[LDA] NbTe3 (niobium telluride) (P21/m, monoclinic): electronic density of states near the Fermi level (within about 0.4 eV) = 0.536 states/eV per atom
[r2SCAN+D3(BJ)] Sn4SeS3Te4 (Cm, monoclinic), strained +3.6% in shear between [010] and [100]: mean distance to the closest neighbouring atom = 2.719 angstrom, shortest bond length from S to its first coordination sphere = 2.613 angstrom, distance from sulfur to the furthest atom in its first coordination sphere = 2.665 angstrom
[r2SCAN+D3(BJ)-ATM] LaY4 intermetallic (I4/m, tetragonal): electronic density of states near the Fermi level (within about 0.2 eV) = 1.595 states/eV per atom, energy per atom referenced to the R-3m structure = 10.57 meV per atom
[r²SCAN] Mg2GeO4 (I4/mmm, tetragonal): strong-absorption edge at α = 10 × 10⁴ cm⁻¹ = 5.490 eV, reflectance at 589 nm = 8.499 %, index of refraction at 589 nm = 1.823, extinction coefficient at 589 nm = 0.000, index of refraction at 193 nm = 2.089, extinction coefficient at 193 nm = 0.282; vs observed: Mg2GeO4 (Fd-3m): refractive index = 1.769 (powder, at 589 nm, grain immersion in white light)
[r2SCAN+rVV10] AlGaS2Te (Pmm2, orthorhombic), strained +4.5% in shear between [100] and [001] (remark: doubtful): electron effective mass = 0.53 m_e
[HSE06] Mn2N (manganese nitride) (P-31m, trigonal), magnetic ordering: UUD: theoretical E_gap = 0.0 eV
[HSE06] ScCrFe2C (scandium chromium iron carbide) (P4/mmm, tetragonal): theoretical E_gap = 0.0 eV
[rVV10] C4H10N2S4 (P21/c, monoclinic): electron effective mass = 1.41 m_e
[BEEF-vdW] Pd3NiSn2Sb6 (R-3): E_f = -0.2 eV/atom
[AM05] LiAgIn2Se4 (lithium silver indium selenide) (I-4, tetragonal), -1% (100) biaxial strain: hole conductivity effective mass (directional harmonic mean) = 0.414 m_e
[PBEsol+DMFT] CaCo2Ge2 (calcium cobalt germanide) (I4/mmm, tetragonal), at the lattice parameters of CaCo2Sn2 (remark: doubtful: a control may not isolate what it is meant to, or may not be quite as described): mass enhancement factor = 1.613
[HSE06] ZnIrF6 (zinc iridium fluoride) (R-3, rhombohedral): volume = 13 Å³/atom